{"compound": "cubic GaN", "method": "PBE", "Poisson's ratio (Hill average)": 0.253, "Vickers hardness (empirical estimate) [GPa]": 15.35, "longitudinal speed of sound in a polycrystal [km/s]": 7.222, "transverse speed of sound in a polycrystal [km/s]": 4.153, "elastic Debye temperature [K]": 603.2, "experiment": "Knoop hardness = 1830 kgf/mm² (zincblende); GaN (P63mc): Poisson's ratio = 0.255 (isotropic average of measured elastic constants), longitudinal speed of sound = 7.8 km/s (from the single-crystal elastic constants), transverse speed of sound = 4.44 km/s (from the single-crystal elastic constants); GaN (wurtzite, P63mc): Debye temperature = 600 K"}
{"compound": "In4CN3", "space_group": "Pm-3m", "method": "PBEsol", "Poisson's ratio (Hill average)": 0.266, "longitudinal speed of sound in a polycrystal [km/s]": 5.925, "transverse speed of sound in a polycrystal [km/s]": 3.347, "elastic Debye temperature [K]": 473.8}
{"compound": "Li3SbTe4", "space_group": "P-43m", "method": "r2SCAN", "Poisson's ratio (Hill average)": 0.257, "longitudinal speed of sound in a polycrystal [km/s]": 1.736, "transverse speed of sound in a polycrystal [km/s]": 0.993, "elastic Debye temperature [K]": 96.54}
{"compound": "fluorite-type SrBr2", "method": "PBE", "Poisson's ratio (Hill average)": 0.341, "longitudinal speed of sound in a polycrystal [km/s]": 3.211, "transverse speed of sound in a polycrystal [km/s]": 1.576, "elastic Debye temperature [K]": 161.9}
{"compound": "CsCl-type CsF", "method": "PBE+D3(BJ)", "Poisson's ratio (Hill average)": 0.349, "experiment": "CsF (Fm-3m): Poisson's ratio = 0.318 (Voigt-Reuss-Hill average of Haussühl's measured elastic constants)"}
{"compound": "rocksalt ScN", "method": "MS2", "Poisson's ratio (Hill average)": 0.189, "longitudinal speed of sound in a polycrystal [km/s]": 10.24, "transverse speed of sound in a polycrystal [km/s]": 6.347, "elastic Debye temperature [K]": 926.2, "experiment": "Debye temperature = 721 K"}
{"compound": "MgPbAl4O8", "space_group": "F-43m", "method": "r2SCAN", "Poisson's ratio (Hill average)": 0.383, "longitudinal speed of sound in a polycrystal [km/s]": 6.888, "transverse speed of sound in a polycrystal [km/s]": 3.002, "elastic Debye temperature [K]": 458.2}
{"compound": "diamond cubic Si", "space_group": "Fd-3m", "method": "r2SCAN", "Poisson's ratio (Hill average)": 0.213, "Vickers hardness (empirical estimate) [GPa]": 10.47, "longitudinal speed of sound in a polycrystal [km/s]": 9.062, "transverse speed of sound in a polycrystal [km/s]": 5.471, "elastic Debye temperature [K]": 662.0, "experiment": "Poisson's ratio = 0.22 (diamond, single crystal), Knoop hardness = 1150 kgf/mm², or 11.28 GPa (diamond, 300 K), longitudinal speed of sound = 9.04 km/s, transverse speed of sound = 5845 m/s (diamond, 298 K), Debye temperature = 645 K (compiled low-temperature limit)"}